Zn$_2$MgSe$_3$ (P3m1, no. 156) by PBEsol -> lowest optical phonon at the zone centre (negative if imaginary) 44.36 cm⁻¹, mean electronic relative permittivity 6.472, mean lattice thermal conductivity at 300 K 11.77 W/(m K), lattice thermal conductivity across the c axis at 300 K 12.50 W/(m K), lattice thermal conductivity along the c axis at 300 K 10.30 W/(m K), mean lattice thermal conductivity at 300 K with a single isotope of each element 12.30 W/(m K) [experiment: Zn2MgSe3 (alloy, P63mc): thermal conductivity 2.287 W/(m K) (295 K, photopyroelectric calorimetry)]
Ta$_2$LuYO$_8$ (C2, no. 5) by PBEsol -> volume 11.9 Å³ per atom
RuLaSrBaO$_6$ (R3, no. 146) by PBEsol (remark: not the ground state; doubtful: two programs disagree under PBEsol) -> largest spin moment on one atom 1.672 μB
InTlRbCsO$_4$ (P2/m, no. 10) by r2SCAN -> density 7.392 g/cm³, mean distance to the nearest neighbour 2.422 Å, lattice constant a 5.967 Å, lattice constant b 3.450 Å, lattice constant c 6.853 Å, β of the conventional cell 106.7 °
V3MoN4 (P-6m2) by PBEsol -> bulk modulus 365 GPa
CaIn2Ge2 (P-3m1) by PET-OMAD-S (machine-learned potential) -> bulk modulus 49 GPa
normal spinel copper(II) gallate by rVV10 -> density of states within about 0.4 eV of the Fermi level 0.500 states/eV per atom, spin polarisation near the Fermi level -69.76 %, largest spin moment on one atom 0.609 μB
Ni$_3$Pt$_3$Ge$_2$Si (P-62m, no. 189) by r2SCAN -> density of states within about 0.2 eV of the Fermi level 0.274 states/eV per atom
SnSc$_2$GeO$_7$ (Cm, no. 8) by HSE06 -> calculated band gap 5.42 eV
NaYSeTe (R3m) by PET-MAD-S 1.6 (machine-learned potential) -> bulk modulus 34 GPa
triclinic copper tungstate by BEEF-vdW (remark: not the ground state) -> largest spin moment on one atom 0.617 μB [experiment: ordered moment 0.67 μB (triclinic cuproscheelite, for Cu)]
Na3VH6 (R-3), on the lattice of Na3CrH6 by PET-OMat-S (machine-learned potential) (remark: without LO-TO splitting) -> highest zone-center phonon frequency 1591 cm⁻¹
KH2N (Cm) by PBEsol -> highest zone-centre vibration of the computed cell 3360 cm⁻¹
KBrF$_2$ (P6$_3$/mmc, no. 194) by PBEsol -> static dielectric constant 5.5
Mg$_4$Rb$_2$KCsP$_4$ (I4mm, no. 107) by vdW-DF2 -> volume 28.4 Å³ per atom
IrNaS$_2$ (R-3m, no. 166) by PBEsol -> hole mass (harmonic mean over directions) 0.915 m_e, shear modulus (Hill average) 38.34 GPa, Young's modulus (Hill average) 98.25 GPa, elastic constant C11 189.9 GPa, elastic constant C12 62.83 GPa
AlGaHgTeS$_2$Se (P1, no. 1) by PBE0 (remark: doubtful: it includes the strain energy of another functional's geometry) -> energy of mixing from HgGaAlS3Se and HgGaAlTe3Se in the P1 structure 11.81 meV/atom
HgPb$_3$Te$_4$ (Pm, no. 6) by HSE03 -> calculated smallest direct gap 1.223 eV
In$_2$BaTeSe$_3$ (C2, no. 5), -3% biaxial strain in the (100) plane by r2SCAN -> static dielectric constant 11.1
SnPb$_2$Se$_2$Te (P-3m1, no. 164), +4.5% biaxial strain in the (10-10) plane, other dimensions held by HISS -> calculated band gap 0.65 eV
ZnCdMgTe$_3$ (R3m, no. 160) by r2SCAN -> mean electron effective mass 0.14 electron masses
Ag$_2$CaS$_2$ (P-3m1, no. 164) by HSE06 -> calculated smallest direct gap 1.965 eV
ZrSi$_2$CGe$_2$ (Imm2, no. 44) by HSE06 -> density of states within about 0.2 eV of the Fermi level 0.241 states/eV per atom
Ru$_3$NbTaLa (I4/mmm, no. 139) by HSE03 (remark: doubtful: the cell and its end members may not have kept one structure) -> energy of mixing from LaNb2Ru3 and LaTa2Ru3 in the P4/mmm structure 0.265 meV/atom
GaPt$_5$P (P4/mmm, no. 123), -3% uniaxial strain along [110] by SevenNet-l3i5 (machine-learned potential) -> volume 15.3 Å³ per atom
CuScBaS$_3$ (Cmcm, no. 63) by PET-MAD-S 1.6 (machine-learned potential) -> formation energy -1.94 eV per atom
CdPdY$_2$ (P4/mmm, no. 123) by BEEF-vdW -> density of states within about 0.2 eV of the Fermi level 0.661 states/eV per atom, mean Fermi velocity 4.445 10⁵ m/s, Drude plasma energy (mean over directions) 4.151 eV, Drude plasma energy (in the basal plane) 4.294 eV, Drude plasma energy (along c) 3.848 eV, resistivity times mean free path, ρλ (mean over directions) 14.74 10⁻¹⁶ Ω m²
CdHg4S4Se (R3m) by PET-OMAD-S (machine-learned potential) -> volume 25.9 Å³ per atom
TaWN2 (Cmc21) by r2SCAN -> lattice constant a 5.746 Å, lattice constant b 5.793 Å, lattice constant c 5.030 Å, density 15.58 g/cm³, mean distance to the nearest neighbour 2.194 Å
SnBaNa$_2$Cl$_6$ (R3, no. 146) by PBEsol -> bulk modulus 19 GPa
CaAgGaTe3 (Cm) by PET-MAD-S 1.6 (machine-learned potential) -> lowest optical phonon at the zone centre (negative if imaginary) 29.29 cm⁻¹
La$_2$H$_2$Te$_2$SeS (Pm, no. 6) by MS1 (remark: doubtful) -> mean electron effective mass 1.63 electron masses